Calculated properties

FeK<sub>2</sub>C<sub>4</sub>O<sub>4</sub> [Fddd] by r2SCAN+rVV10 => calculated largest energy gap near the Fermi level 3.830 eV, calculated energy gap between occupied and unoccupied states 3.830 eV
PbCO<sub>2</sub>Cl [C2/m] by evGW0@r2SCAN => calculated largest energy gap near the Fermi level 5.469 eV, calculated energy gap between occupied and unoccupied states 5.469 eV
WSe<sub>2</sub> [P-6m2], Ta replacing W (site 1 of 3), 1 of 12 replaced by DD-PBE0 => calculated largest energy gap near the Fermi level 0.924 eV, calculated energy gap between occupied and unoccupied states 0.000 eV; vs observed: WSe2 (P-6m2): optical gap 1.65 eV (film, 1 layer, A exciton absorption peak)
lithium aluminum selenide [Pna2$_1$, No. 33], neutral missing Se atom (site 2 of 2), 32-atom cell by HSE06 => calculated largest energy gap near the Fermi level 3.441 eV, calculated energy gap between occupied and unoccupied states 3.441 eV; vs observed: undoped LiAlSe2 (Pna21): band gap 3.6 eV (powder, optical band gap)
LiNbO2 [P63/mmc], Na substituting for Li, 12.5% Na by PBEsol => calculated largest energy gap near the Fermi level 1.667 eV, calculated energy gap between occupied and unoccupied states 1.667 eV
AgH<sub>4</sub>WNS<sub>4</sub> [I-4], Ge replacing N, 1 of 4 replaced by HSE06+D3(BJ) => calculated largest energy gap near the Fermi level 2.545 eV, calculated energy gap between occupied and unoccupied states 0.000 eV
TaCu<sub>2</sub>TlS<sub>4</sub> [Pm] by LC-ωPBE => calculated largest energy gap near the Fermi level 7.527 eV, calculated energy gap between occupied and unoccupied states 7.527 eV
WCaO<sub>4</sub> [C2/c] by HSE06 => calculated largest energy gap near the Fermi level 5.710 eV, calculated energy gap between occupied and unoccupied states 5.710 eV
Ti<sub>2</sub>HfSiC<sub>4</sub> [P3m1] by HSE06 => calculated largest energy gap near the Fermi level 1.350 eV, calculated energy gap between occupied and unoccupied states 1.350 eV
chalcopyrite ZnSiP<sub>2</sub> [I-42d], Sn replacing Si, 10% Sn-doped by GW (G0W0@r2SCAN) => calculated largest energy gap near the Fermi level 2.002 eV, calculated energy gap between occupied and unoccupied states 2.002 eV; vs observed: undoped ZnSiP2 (chalcopyrite, I-42d): band gap 2.07 eV
chalcopyrite AgGaSe2 [I-42d] by MN12-SX => calculated largest energy gap near the Fermi level 1.403 eV, calculated energy gap between occupied and unoccupied states 1.403 eV; vs observed: band gap 1.76 eV (powder, room-temperature reflectance)
HgCd<sub>2</sub>S<sub>3</sub> [P3m1] by HSE06@PBE => calculated largest energy gap near the Fermi level 1.286 eV, calculated energy gap between occupied and unoccupied states 1.286 eV